## lithium cyanide [Pmmn, #59]
r²SCAN results
ΔH<sub>f</sub>: -0.28 eV per atom
measured: LiCN (Pnma): formation enthalpy -121 kJ/mol, or -0.418 eV/atom

## LiV4O8 [I-4m2], no spin
r²SCAN results
volume: 10.4 Å3/atom

## ilmenite-type O<sub>3</sub>SnTi
r2SCANh results
calculated E<sub>g</sub>: 2.12 eV
measured: band gap 1.82 eV (powder, diffuse reflectance)

## Ca4Y3Ir3 [Im-3m]
r²SCAN results
density: 6.39 g/cm³
formation energy with respect to competing phases: 88 meV per atom
cohesive energy of the solid: 4.68 eV per atom
Fermi-level density of states: 0.72 per eV per atom

## Ti3AlN [Pm-3m]
PBE results
bulk modulus K: 163 GPa

## diamond cubic silicon
r2SCAN+rVV10 results
volume: 20.1 Å3/atom
measured: volume 20.02 Å³/atom (diffraction)

## CrMoO<sub>5</sub>Sr<sub>2</sub> [I4mm, #107]
r²SCAN results
volume: 13.3 Å3/atom

## Ni<sub>3</sub>RhY<sub>2</sub> [R-3m, #166]
r²SCAN results
density: 8.05 g/cm³
formation energy with respect to competing phases: 36 meV per atom
cohesive energy of the solid: 5.09 eV per atom
Fermi-level density of states: 0.98 per eV per atom